1. cubic CuZr [#221], (111)-plane biaxial strain: +1%: DFT-PBE density of states within about 0.2 eV of the Fermi level 1.423 states/eV per atom, mean Fermi velocity 2.866 10⁵ m/s, energy relative to the unstrained cell 1.910 meV/atom, mean in-plane stress, positive in tension 1.753 GPa
2. monoclinic SiGe₃S₈ [#5]: DFT-PBEsol mean electron mass 0.56 electron masses
3. 1T-TiSe2 [P-3m1], +3% biaxial strain in the (0001) plane: DFT (LDA) volume 21.0 Å³ per atom [expt.: unstrained TiSe2 (P-3m1): volume 21.80 Å³/atom (diffraction)]
4. Ba2TaTiO6 [Fm-3m]: MACE-MPA-0 (machine-learned potential) lowest optical phonon at the zone centre (negative if imaginary) 117.0 cm⁻¹